3R delafossite YCuO<sub>2</sub>, Dy dopant on an Y site by r²SCAN with HSE06 band edges (remark: 4f levels left out) → (0/2-) CTL above the VBM 3.34 eV, (0/2-) CTL below the CBM 0.58 eV
CuCdAlS3 in Cm by r2SCAN meta-GGA → distance to the convex hull 28 meV/atom, cohesive energy (E<sub>coh</sub>) 3.79 eV/atom, ρ 4.05 g cm⁻³
4H-SiC, vacancy-assisted diffusion of substitutional B on C sites, charge state -1 by HSE06 hybrid DFT (remark: this method missed its lab check) → energy barrier for diffusion within the (0 0 1) plane 4.17 eV
HgCd4S5 in R3m, (01-120) surface, ending in HgCd4S5 over HgCd4S5, from the bulk band edges by HSE06 hybrid DFT → ionization energy 6.40 eV
10H-ZnS in P6<sub>3</sub>mc by r2SCAN meta-GGA → volume 19.6 Å3/atom [measured: volume 19.76 Å³/atom (10-layer polytype, diffraction)]
Mg<sub>4</sub>Sb<sub>2</sub>O<sub>9</sub> in P-3c1, H interstitial, in the growth that favours it most by r²SCAN with HSE06 band edges (remark: further charges may be stable) → ΔH<sub>f</sub> (E<sub>F</sub> = E<sub>VBM</sub> + E<sub>g</sub>/2) 0.38 eV
wurtzite BeO, F dopant on an O site by r2SCAN meta-GGA (remark: some electrons of F_O(-3) may be the host's own) → metastable (2-/3-) CTL above the VBM 7.77 eV
Bi<sub>2</sub>PdZrO<sub>6</sub> in C2, F dopant on an O site, site 4c at 0.18 0.39 0.81, in the growth that favours it most by r²SCAN with HSE06 band edges (remark: further charges may be stable) → formation energy (charge +1, Fermi level at VBM) -0.99 eV